Formula; Symmetry; Case; Functional; Remark; Result; observed
WTe2; -; 2D slab, -1.6% in-plane uniaxial strain perpendicular to the shortest lattice vector; GGA-PBEsol; -; calculated smallest direct gap 1.308 eV; -
BaZrO3; I4/mcm; -1.5% uniaxial strain along [001]; SevenNet-0 (machine-learned potential); doubtful; volume 15.3 Å³/atom; unstrained BaZrO3 (Pm-3m): volume 14.73 Å³/atom (diffraction)
ordered MoS0.25Te1.75; -; 2D slab; GGA-PBEsol; -; density of states within about 0.2 eV of the Fermi level 0.311 states/eV per atom; -
Li2IrWO6; R-3; -; GGA-PBE; -; "density 7.783 g/cm³; mean distance to the nearest neighbour 1.951 Å; lattice constant a 5.157 Å; lattice constant c 13.50 Å; mean distance from the W site to its 6 nearest neighbours 1.936 Å"; -
AlGa2As2Sb; Imm2, no. 44; under uniaxial strain of -0.75% in the [100] direction; DFT-LDA; -; volume 24.1 Å³/atom; -
Bi2CrS2Te2; -; 2D slab; GGA-PBEsol; -; net magnetic moment 0.57 μB/atom; -
Y2GeTiO6; R32, no. 155; -; GGA-PBEsol; -; volume 13.9 Å³/atom; -
GaCuS2; Pmn21, no. 31; -; AM05; -; density of states within about 0.2 eV of the Fermi level 0.034 states/eV per atom; -
ordered W0.5Mo0.5IrCo2; Amm2, no. 38; -; r²SCAN; -; net magnetic moment 0.42 μB/atom; -
Al3BiO6; Cm, no. 8; -; GGA-PBE; -; calculated band gap 1.50 eV; -
LuS2; P4/nmm; -; r²SCAN; doubtful: it includes the strain energy of another functional's geometry; formation energy -1.83 eV/atom; -
CdSnSTe; R3m, no. 160; with the lattice vectors of PbCdSTe; PET-OMat-S (machine-learned potential); without LO-TO splitting; highest zone-center phonon frequency 163 cm-1; -
PbHfO3; P4mm; -; revPBE; -; calculated band gap 2.26 eV; PbHfO3 (perovskite, Pbam): band gap 3.4 eV (optical measurement)
AgNaClBr; R3m, no. 160; ε_biax = -0.75% in the (0001) plane; HSE06@PBE; -; calculated band gap 3.62 eV; -
MoSSe; -; sheet, +0.75% uniaxial strain in its plane, at right angles to a shortest lattice vector; GFN1-xTB (tight binding); -; mean electron effective mass 0.56 m_e; -
AlB2N3; P-6m2, no. 187; 4 GPa; PBE+D3(BJ); -; "lattice constant a 2.675 Å; lattice constant c 18.38 Å; density 2.642 g/cm³; mean distance to the nearest neighbour 1.588 Å; shortest distance from N to its first shell of neighbours 1.544 Å; longest distance from N to its first shell of neighbours 1.676 Å"; -